formula; space group; case; method; remark; calculated VBM–CBM gap [eV]; experimental value
TiHf₂S₂Se₄; #156; -1.5% (0001) biaxial strain; HSE06+D3(BJ); doubtful; 0.37; -
1T-TaSe₂; -; +2% axial strain along [11̄00] at fixed cross-section; r2SCAN+D3(BJ); -; 0.00; unstrained TaSe2 (P63/mmc): band gap = 0 eV (a metal, no gap)
ordered ZnS₀.₂₅Se₀.₇₅; #8; -; PBEsol; -; 1.39; -
TlLaO₃; #194; at the lattice parameters of LaInO₃; r2SCAN+D3(BJ); -; 1.65; -